Simulation summary

1. NaCdGaTe3 [Cm]: MACE-MPA-0 (machine-learned potential) ΔE_f -0.55 eV/atom
2. KCsLiVTe₄ [I4̄]: LDA conduction-band effective mass 1.06 m0
3. Zr₃Ti₃SiAs₂ [P6̄2m]: MS-PBEl N(E) within ~0.2 eV of E_F 0.385 states/eV per atom
4. Ge₃C [P3m1]: r2SCAN mean atomic volume 18.7 Å3/atom
5. Hg₇S₂Se₃Te₂ [R3m]: HSE06 calculated bandgap energy 0.00 eV
6. Mo4AuC2As [P-6m2], on the lattice of Ta4AuC2As: r2SCAN N(E) within ~0.2 eV of E_F 0.625 states/eV per atom
7. TlTaF₆ [R3̄]: LDA ΔE_f -3.05 eV/atom
8. FeBe₃ [P4/mmm], uniaxial strain ε = -1.6% along [110]: PBEsol (remark: not the ground state) strain averaged over the two transverse directions 0.305 %
9. Ca₂MgPd₂ [Immm], +1.6% (001) biaxial strain: PBEsol mean atomic volume 22.4 Å3/atom
10. Ca₃Au₂ [P3̄m1]: PBEsol calculated bandgap energy 0.00 eV
11. cubic Laves phase HfCr₂: HISS mean atomic volume 14.3 Å3/atom
12. Ga2B3As3Sb2 [Imm2]: r2SCAN+D4 N(E) within ~0.2 eV of E_F 0.044 states/eV per atom
13. SnGeBi₂Te₅ [R3m]: LDA mean atomic volume 31.5 Å3/atom
14. Y₂CuGe [Amm2]: r2SCAN ΔE_f -0.68 eV/atom
15. BaSrBi₂S₅ [Cm], sheared by +1.2% between the [100] and [010] axes: r2SCAN (remark: without LO-TO splitting) highest-frequency Γ mode without LO–TO splitting 277 cm-1
16. BaPt₃Ag₂ [P6/mmm]: rSCAN (remark: doubtful: it includes the strain energy of another functional's geometry) ΔE_f -0.44 eV/atom
17. ScPd₄ZnGa₂ [P4/mmm]: PBEsol+DMFT maximum long-time d-shell magnetic moment in the paramagnetic phase 0.009 μB, largest equal-time local magnetic moment of any d shell 0.706 μB, quasiparticle mass enhancement 1.013
18. AgCl (silver(I) chloride) [P4₂/mnm]: AM05 (remark: doubtful) orientationally averaged electronic relative permittivity ε_r,∞ 3.856, static refractive index n(0) averaged over directions 1.964; vs lab value: AgCl (Fm-3m): electronic permittivity = 4 (square of refractive index), refractive index = 2 (infrared)
19. Cu₂ZnGeS₄ (CZGS) [I4̄], in the Cu₂ZnSnS₄ lattice: HSE06 calculated bandgap energy 1.64 eV; vs lab value: unstrained Cu2ZnGeS4 (I-4): band gap = 2.11 eV (10 K, optical transmission)
20. MnP-type PdSi [Pnma], -2% biaxial strain in the (001) plane: LDA mean atomic volume 14.1 Å3/atom; vs lab value: unstrained PdSi (Pnma): volume = 14.65 Å³/atom (diffraction)
21. ScZrTi2Bi2 [I4mm]: LDA N(E) within ~0.2 eV of E_F 0.831 states/eV per atom
22. ordered MgScMo₀.₅W₀.₅O₄ [C2/m], uniaxial strain ε = +0.75% along [010]: r2SCAN (remark: not the ground state) calculated bandgap energy 0.79 eV
23. Ca₂Ga₄SO₇ [R3m]: r2SCAN-L conduction-band effective mass 0.30 m0
24. Ba₂ScAuO₄ [P4/mmm]: MACE-MPA-0 (machine-learned potential) mean atomic volume 18.1 Å3/atom